Calculated properties

hexagonal CaNi4Zn (P-6m2, hexagonal)
functional: DFT-r2SCAN
largest atomic magnetic moment: 0.43 μ_B
saturation magnetisation μ_0M_s: 0.16 T
absolute DOS spin polarization at EF: 62 %
lowest energy among non-FM spin configurations, referenced to FM: 8 meV per magnetic atom

orthorhombic Al7Cu5U (Imm2, orthorhombic)
functional: DFT-r2SCAN
largest atomic magnetic moment: 2.43 μ_B
saturation magnetisation μ_0M_s: 0.00 T
absolute DOS spin polarization at EF: 0.00 %
lowest energy among non-FM spin configurations, referenced to FM: -16 meV per magnetic atom

orthorhombic O4Rb2Ru (Pnma, orthorhombic)
functional: DFT-r2SCAN
largest atomic magnetic moment: 0.79 μ_B
saturation magnetisation μ_0M_s: 0.00 T
lowest energy among non-FM spin configurations, referenced to FM: -4 meV per magnetic atom

monoclinic BiCa2MnO6 (P2_1/c, monoclinic)
functional: DFT-r2SCAN
largest atomic magnetic moment: 2.66 μ_B
lowest energy among non-FM spin configurations, referenced to FM: -18 meV per magnetic atom

hexagonal Co3IrSc2 (P6_3/mmc, hexagonal)
functional: DFT-r2SCAN
largest atomic magnetic moment: 1.61 μ_B
saturation magnetisation μ_0M_s: 0.00 T
absolute DOS spin polarization at EF: 0.00 %
lowest energy among non-FM spin configurations, referenced to FM: -14 meV per magnetic atom

tetragonal Mg3Sc4 (I4/mmm, tetragonal)
functional: DFT-PBEsol
remark: the magnetic order is undecided
largest atomic magnetic moment: 0.23 μ_B
saturation magnetisation μ_0M_s: 0.10 T
absolute DOS spin polarization at EF: 22 %
lowest energy among non-FM spin configurations, referenced to FM: 1 meV per magnetic atom

Ba2MnO4 (I4/mmm)
functional: r²SCAN+U
largest atomic magnetic moment: 2.62 μ_B
saturation magnetisation μ_0M_s: 0.00 T
lowest energy among non-FM spin configurations, referenced to FM: -27 meV per magnetic atom

tetragonal Au2Mn (I4/mmm, tetragonal)
functional: DFT-r2SCAN
remark: the magnetic order is undecided
largest atomic magnetic moment: 4.16 μ_B
saturation magnetisation μ_0M_s: 0.98 T
absolute DOS spin polarization at EF: 15 %
lowest energy among non-FM spin configurations, referenced to FM: 1 meV per magnetic atom
observed: ordered moment = 3 μB (CaC2 type, for Mn), saturation moment per atom = 1.13 μB (tetragonal, in a saturating field, field-induced ferromagnetic state, fields up to 300 kOe, pulsed-field magnetization)

Sr7GaRu8F48 (P1)
functional: DFT-r2SCAN
remark: the magnetic order is undecided
largest atomic magnetic moment: 1.15 μ_B
saturation magnetisation μ_0M_s: 0.20 T
absolute DOS spin polarization at EF: 100 %
lowest energy among non-FM spin configurations, referenced to FM: 0.0 meV per magnetic atom

trigonal Co6GeMn5 (P-3m1, trigonal)
functional: DFT-r2SCAN
largest atomic magnetic moment: 3.08 μ_B
saturation magnetisation μ_0M_s: 1.78 T
absolute DOS spin polarization at EF: 99 %
lowest energy among non-FM spin configurations, referenced to FM: 11 meV per magnetic atom

tetragonal LiNpSb2 (P4/nmm, tetragonal)
functional: r²SCAN+rVV10
largest atomic magnetic moment: 3.82 μ_B
saturation magnetisation μ_0M_s: 0.00 T
absolute DOS spin polarization at EF: 0.00 %
lowest energy among non-FM spin configurations, referenced to FM: -154 meV per magnetic atom

monoclinic Ba2O9V3 (P2_1, monoclinic)
functional: r²SCAN+U+rVV10
largest atomic magnetic moment: 0.71 μ_B
saturation magnetisation μ_0M_s: 0.00 T
lowest energy among non-FM spin configurations, referenced to FM: -2 meV per magnetic atom

VAl31Bi16Sb16 (C2)
functional: r²SCAN+rVV10
largest atomic magnetic moment: 2.16 μ_B
saturation magnetisation μ_0M_s: 0.00 T
lowest energy among non-FM spin configurations, referenced to FM: -2 meV per magnetic atom

monoclinic NiO4W (P2/c, monoclinic)
functional: r²SCAN+rVV10
largest atomic magnetic moment: 1.63 μ_B
saturation magnetisation μ_0M_s: 0.00 T
lowest energy among non-FM spin configurations, referenced to FM: -17 meV per magnetic atom
observed: ordered moment = 2.25 μB (for Ni, by neutron diffraction, on a single crystal)

triclinic AgGe2O48Si21 (P1, triclinic)
functional: DFT-r2SCAN
largest atomic magnetic moment: 0.32 μ_B
saturation magnetisation μ_0M_s: 0.01 T

Mg3MnO4 (I4/mmm)
functional: r²SCAN+U
largest atomic magnetic moment: 4.16 μ_B
saturation magnetisation μ_0M_s: 0.00 T
lowest energy among non-FM spin configurations, referenced to FM: -48 meV per magnetic atom

trigonal As2EuMg2 (P-3m1, trigonal)
functional: DFT-r2SCAN
remark: the magnetic order is undecided
largest atomic magnetic moment: 6.86 μ_B
saturation magnetisation μ_0M_s: 0.67 T
absolute DOS spin polarization at EF: 100 %
lowest energy among non-FM spin configurations, referenced to FM: 0.0 meV per magnetic atom

trigonal O14Ru3Sr6 (P3, trigonal)
functional: r²SCAN+rVV10
largest atomic magnetic moment: 1.55 μ_B
saturation magnetisation μ_0M_s: 0.00 T
lowest energy among non-FM spin configurations, referenced to FM: -14 meV per magnetic atom